Simulation summary

We ran WC on the (010) facet of Ba2GaSnAs (P2_1/m) (4.6 Å thick film) (remark: doubtful: it includes the strain energy of another functional's geometry) and found that its surface energy σ is 0.63 J/m².
When Ca2Pd3Ga (R-3m) is calculated with DFT-LDA, the density of states N(E) averaged over approximately EF ± 0.4 eV is 0.388 states/eV per atom.
We ran r2SCAN meta-GGA on a Lu_{Y} center in CaYIr4 (F-43m) (1/4 substitution) and found that its unit cell dimension a is 7.522 Å, its average distance from the dopant site to its 16 nearest neighbors is 3.135 Å and its change in average atomic volume is -0.375 %.
We ran PET-MAD-S 1.6 (machine-learned potential) on a Pb_{Na} center (site 2 of 2) in Na2TaBiO6 (R3) (1/8 substitution) and found that its ΔE_sub is 1.29 eV.
We ran r2SCAN meta-GGA on the (10-10) facet of InBiO2 (P6_3/mmc) (11.6 Å thick film) (remark: doubtful) and found that its surface energy σ is 0.66 J/m².
We ran HSE06 hybrid DFT on a S_{Se} (q = 0) center in Ba2Cu2SSe2 (C2/m) (28-site supercell) and found that its theoretical maximum bandgap in the neighbourhood of the Fermi energy is 2.040 eV and its theoretical energy of the lowest unoccupied state relative to the highest occupied state is 2.040 eV.
When the (110) facet of Hf5MoRu4 (P4/mmm) (4.5 Å thick film) is calculated with HSE06 hybrid DFT, the density of states N(E) averaged over approximately EF ± 0.2 eV is 0.522 states/eV per atom.
When YMg15C16N32 (R-3m) is calculated with GGA-PBEsol (remark: doubtful), the maximum spin magnetic moment on a single atom is 0.032 μ_B.
When the (001) facet of Ru4Ni3 (C2/m) (7.6 Å thick film) is calculated with r2SCAN+rVV10, the surface energy σ is 3.16 J/m².
We ran EAM (force field) on CoPt3Cu3 (R3m) and found that its c44 is 45.78 GPa, its Poisson's ratio (Voigt–Reuss–Hill average) is 0.371, its vL (polycrystal) is 3.999 km s⁻¹, its vt (polycrystal) is 1.813 km s⁻¹ and its Debye temperature ΘD from the average sound velocity is 257.4 K.
We ran r2SCAN+SOC on the (110) facet of RhBi4 (P4/nbm) (6.6 Å thick film) and found that its density of states N(E) averaged over approximately EF ± 0.2 eV is 0.522 states/eV per atom.
We ran HSE06 hybrid DFT on a C_{N} center (4-fold site) in Li4Ca3Si2N6 (C2/m) (1/12 substitution) (remark: doubtful: it includes the strain energy of another functional's geometry) and found that its ΔE_sub is 3.58 eV.
When the (110) facet of Fe3Co2 (P4/mmm) (7.9 Å thick film) is calculated with HSE06 hybrid DFT, the magnetic moment is 2.55 μB per atom.
When an Y_{Hf} center (7-fold site) in Hf5AgSn3 (P6_3/mcm) (1/20 substitution) is calculated with GGA-PBEsol, the ΔE_sub is -0.44 eV.
We ran WC on SrVSbO6 (Cm) (remark: doubtful) and found that its me* is 4.25 m_0.
When Na substituting for Sr in Sr3ScRhO6 (R-3c) (1 in 12) is calculated with PET-OMat-S+D3(BJ) (machine-learned potential), the ΔE_sub is 2.91 eV.
We ran r2SCAN meta-GGA on the (100) facet of Cd6S5Te (C2) (18.9 Å thick film) and found that its EA is 4.38 eV.
We ran SevenNet-0 (machine-learned potential) on SrZnO2 (Pnma) and found that its atomic volume is 14.3 Å^3/atom. As measured, it has a volume of 13.90 Å³/atom (diffraction).
We ran N12 on SnZnHg2S4 (P-42m) and found that its atomic volume is 25.5 Å^3/atom.
When YNp3Sb4 (Pm-3m) is calculated with GGA-PBEsol, the magnetic moment is 1.48 μB per atom.
When the (110) facet of Y5Te (P4/mmm) (13.4 Å thick film) is calculated with HSE06 hybrid DFT (remark: doubtful: it includes the strain energy of another functional's geometry), the surface energy σ is 0.85 J/m².
We ran GGA-PBEsol on the (001) facet of Ti3V2N4 (C2/m) (18.6 Å thick film) and found that its surface energy σ is 2.68 J/m².
When a nanosheet of HfSeH2 (R-3m) (2-layer slab) is calculated with HSE06+D3, the energy of cleavage is 0.31 J/m².
When a B_{C} center (site 2 of 5) in Si8C7Ge (Pmm2) (1/14 substitution) is calculated with GFN1-xTB (tight binding), the density of states N(E) averaged over approximately EF ± 0.4 eV is 0.039 states/eV per atom.
We ran HSE06 hybrid DFT on the (001) facet of KAuS3 (C2/c) (3.4 Å thick film) and found that its average nearest-neighbor distance ⟨dNN⟩ is 2.358 Å, its height difference between the highest and lowest nuclei in the film is 2.286 Å and its minimum distance between any two atoms is 2.074 Å.
When MnPtSe4 (C2/m) is calculated with DFT-LDA (remark: not the ground state), the maximum spin magnetic moment on a single atom is 2.871 μ_B.
We ran M11-L on a La_{Mg} (q = 0) center (next to 2 Cu, 5 La, 4 Mg and 1 Pt) in Mg4La2PtCu (Amm2) (32-site supercell) and found that its density of states N(E) averaged over approximately EF ± 0.4 eV is 0.590 states/eV per atom.
When the (100) facet of ScFeSi (I4/mmm) (7.7 Å thick film) is calculated with HSE06 hybrid DFT, the theoretical VBM–CBM gap is 0.00 eV.
When an As_{Sb} center (site 2 of 5) in BeSb2 (C2/c) (1/32 substitution) is calculated with r2SCAN meta-GGA, the theoretical maximum bandgap in the neighbourhood of the Fermi energy is 0.336 eV and the theoretical energy of the lowest unoccupied state relative to the highest occupied state is 0.336 eV.
When the (010) surface of Ti2CrCN2 (Immm) (8.3 Å film) is calculated with GGA-PBEsol, the theoretical VBM–CBM gap is 0.00 eV.
When a Va_{Mg} (q = 0) center in BaMg2S3 (Immm) (supercell size: 30 atoms, reference: pure elements) is calculated with r2SCAN meta-GGA, the ΔEf is 5.87 eV.
When a Br_{F} center (site 2 of 3) in CaCrF5 (C2/c) (1/20 substitution) is calculated with PBEsol+DMFT, the largest long-lived d-shell local moment in the paramagnetic state is 2.962 μ_B and the maximum instantaneous local moment of a d shell is 3.066 μ_B.